compound; space group; case; theory; remark; result; expt.
monoclinic CuIrS2; #10; -; r2SCAN; -; computed Eg 0.2 eV; -
(110) tetragonal MgSc3Ir2 surface; #123; t_film = 6.6 Å; PET-MAD-S 1.6 (machine-learned potential); -; specific surface energy 1.4 J m-2; -
rhombohedral Sc2PBi; #166; Hf on the Sc site, 1-in-14 replacement; r2SCAN+SOC; -; average DOS within approximately ±0.4 eV of the Fermi level 0.381 states/eV per atom; -
LaCuO3; R-3c; P substituting for Cu, 1 in 8; r2SCAN; -; "a-axis length 5.494 Å; c 13.15 Å; average bond length at the dopant site (6 nearest neighbors) 1.714 Å; relative change in volume per atom 0.013 %"; -
K5CuSb2; R-3m; (10-10) surface, 5.1 Å film; r2SCAN; -; specific surface energy 0.3 J m-2; -
rhombohedral InSnBr3; #161; Mn on the In site, 1-in-6 replacement; LDA; doubtful: it includes the strain energy of another functional's geometry; substitutional energy 1.9 eV; -
(100) monoclinic Ti3MoN2 surface; #12; t_film = 8.5 Å; PBEsol; -; average DOS within approximately ±0.2 eV of the Fermi level 0.732 states/eV per atom; -
(10-10) hexagonal Mn2Ge surface; #194; t_film = 7.1 Å; PBEsol; -; "nearest-neighbor distance averaged over all atoms 2.426 Å; extent of the slab's atomic coordinates along the surface normal 6.385 Å; minimum distance between any two atoms 2.354 Å"; -
orthorhombic Cu4Al7NiO16; #35; close dopant pair; HSE06; doubtful; "net μ_spin per cell 6 Bohr magnetons; largest local magnetic moment (spin contribution) 0.834 Bohr magnetons"; -
A15 Ta3Au; Pm-3n; Cr substituting for Au, 1 in 8; r2SCAN; -; "a-axis length 5.197 Å; average bond length at the dopant site (12 nearest neighbors) 2.826 Å; relative change in volume per atom -0.711 %"; -
(010) orthorhombic MnFe3Co surface; #44; t_film = 7.0 Å; PBEsol; doubtful; computed Eg 0.0 eV; -
A15 Nb3Si; -; Mg on the Si site, 1-in-8 replacement; r2SCAN; -; average DOS within approximately ±0.4 eV of the Fermi level 1.045 states/eV per atom; -
monoclinic Sb3AsTe3; #12; neutral Te vacancy (site 2 of 3), 42 atoms per supercell; r2SCAN+D3(BJ); -; average DOS within approximately ±0.4 eV of the Fermi level 0.230 states/eV per atom; -
Ni2BiSbP2; P21; -; HSE06; -; average DOS within approximately ±0.4 eV of the Fermi level 0.251 states/eV per atom; -
monoclinic ordered Sn0.1875Ge0.4375Si0.375; #8; neutral Ge-on-Si antisite defect (site 6 of 6), supercell size: 48 atoms, reference: pure elements; PBEsol; -; ΔEf -0.1 eV; -
cubic perovskite caesium cadmium fluoride; -; Mg on the Cd site, 1-in-7 replacement; BEEF-vdW; doubtful: it includes the strain energy of another functional's geometry; substitutional energy -3.7 eV; -
triclinic Pd3As; #1; P on the As site, 1-in-8 replacement; r2SCAN; -; average DOS within approximately ±0.4 eV of the Fermi level 0.414 states/eV per atom; -
hexagonal TiCoSi; #189; -; optB88-vdW; -; average DOS within approximately ±0.4 eV of the Fermi level 0.709 states/eV per atom; -
SnGe2Si2; C2/m; (110) surface, 8.0 Å film, hydrogen-capped; HSE06; -; computed Eg 2.1 eV; -
trigonal SrIrGaO6; #149; Pb on the Ga site, 1-in-6 replacement; HSE06; doubtful: this method may have relaxed the cell to another structure than the given one; substitutional energy 2.5 eV; -
stishovite (SiO2); P42/mnm; Cr substituting for Si, 1 in 16; SOGGA11-X; -; "computed largest energy gap near the Fermi level 4.392 eV; computed gap between the highest occupied and lowest unoccupied levels 4.392 eV; net μ_spin per cell 2 Bohr magnetons; largest local magnetic moment (spin contribution) 1.984 Bohr magnetons"; undoped SiO2 (P42/mnm): optical gap 8.75 eV (single crystal, 290 K, optical absorption threshold)
triclinic CdAl2S3Se; #1; neutral Cd vacancy, supercell size: 35 atoms, reference: pure elements; PBEsol; -; ΔEf 3.7 eV; -
hexagonal Bi2Ge3O9; #176; Zn on the Bi site, 1-in-4 replacement; LDA; doubtful: the moment doesn't fit the electron count, so bands are partly filled on this k-mesh; "net μ_spin per cell 0.694 Bohr magnetons; largest local magnetic moment (spin contribution) 0.090 Bohr magnetons"; -
(100) orthorhombic ordered Cd0.6Hg0.4Te surface; #44; t_film = 9.2 Å; vdW-DF3-opt2; -; E_vac − E_CBM 4.3 eV; -
Ta2NbGa2; P4/mbm; (100) surface, 10.3 Å film; HSE06; -; computed Eg 0.0 eV; -
(10-10) hexagonal MgSn5 surface; #189; t_film = 4.9 Å; r2SCAN; -; work function 4.3 eV; -
tetragonal ordered La4Ge2.5Sn0.5; #82; Si on the Ge site (site 1 of 2), 1-in-10 replacement; PBEsol; -; substitutional energy 0.4 eV; -
monoclinic V2PdAg; #12; -; r2SCAN; -; "a-axis length 5.322 Å; cell parameter along the b axis 5.331 Å; c 4.074 Å; volumetric mass density 9.084 g/cm³; nearest-neighbor distance averaged over all atoms 2.661 Å; avg. distance from Ag to its 12 NNs 2.737 Å"; -
triclinic VS2N3Br2; #2; neutral S-on-N antisite defect (site 2 of 3), 32 atoms per supercell; r2SCAN+D3(BJ); doubtful: differences from other cells or methods may come from unequal k-meshes, smearings or other settings; largest local magnetic moment (spin contribution) 0.947 Bohr magnetons; -
tetragonal YSc2Zn; #99; neutral Zn vacancy, supercell size: 32 atoms, reference: pure elements; HSE06; doubtful: it includes the strain energy of another functional's geometry; ΔEf 1.6 eV; -
AgTaO3; P4/mbm; (100) surface, 8.3 Å film; r2SCAN; -; IP 6.2 eV; -
CuNi3Sn2Sb; Cm; -; r2SCAN; -; E_f -0.1 eV atom⁻¹; -